Simulation summary

Task: estimate the DFT-PBEsol result for the neutral point defect V_Cd in cadmium indium selenide (I4̄2m, no. 121) (relative to the pure elements, supercell of 28 atoms) (remark: doubtful: the cell, or its vacuum, may be too small for this result).
Answer: defect formation enthalpy ΔHf 2.61 eV

Task: estimate the r2SCAN+D4 result for the neutral point defect N_S in Li₉NS₃ (Pm3̄m, no. 221) (relative to the pure elements, supercell of 52 atoms).
Answer: defect formation enthalpy ΔHf 4.98 eV

Q: What does SCAN+rVV10 give for the (100) NbMo₄ surface (I4/m, no. 87) (film thickness 3.5 Å)?
A: The calculated bandgap energy is 0.00 eV.

Q: What does DFT (LDA) give for a two-dimensional structure of HfSSe (C2/m, no. 12) (5-layer-thick film)?
A: The hole effective mass mh* harmonically averaged over directions is 0.184 m₀.

Q: What does HSE12s give for the neutral point defect Co_Sc in Sc₂CoAl₃ (P6₃/mmc, no. 194) (supercell of 36 atoms)?
A: The spin polarization around the Fermi energy is 0.39 % and the largest on-site spin moment is 2.047 Bohr magnetons.

Task: estimate the DFT-PBEsol result for CoPt3 (Pm-3m).
Answer: electronic DOS in a window of about ±0.4 eV centered on the Fermi energy 1.331 states/eV per atom, spin polarization around the Fermi energy -42.68 % and largest on-site spin moment 1.944 Bohr magnetons
In experiments on it, the ordered moment is 1.64 μB (for Co, polarized neutron diffraction).

Q: What does PBEsol+DMFT give for La₂MnIr₃ (R3̄m, no. 166)?
A: The largest screened d-shell local moment in the paramagnetic phase is 3.385 Bohr magnetons and the maximum instantaneous local moment of a d shell is 3.596 Bohr magnetons.

Q: What does DFT-PBEsol give for the (110) InAlAsSb surface (Pmn2₁, no. 31) (film thickness 3.7 Å)?
A: The surface energy γ is 0.46 J/m^2.

Task: estimate the r2SCAN+SOC result for the neutral point defect Pt_Si (4-fold site) in Sr₂Pt₄Si₃ (C2, no. 5) (supercell of 36 atoms) (remark: doubtful: the cells may differ in a second way, such as a distortion that only some of them made, so their differences needn't come from the stated change).
Answer: electronic DOS in a window of about ±0.4 eV centered on the Fermi energy 0.426 states/eV per atom

Q: What does DFT-r2SCAN give for the (0001) BaPb₃ surface (R3̄m, no. 166) (film thickness 22.6 Å)?
A: The surface energy γ is 0.37 J/m^2.

Task: estimate the HSE12s result for the (110) surface of BaCuGa2 (Cmcm) (7.8 Å film) (remark: doubtful: it includes the strain energy of another functional's geometry).
Answer: surface energy γ 0.87 J/m^2

Q: What does PET-OMat-S (machine-learned potential) give for Ta8Nb3 (C2/m)?
A: The lowest zone-center optical phonon frequency (negative if imaginary) is 67.55 1/cm.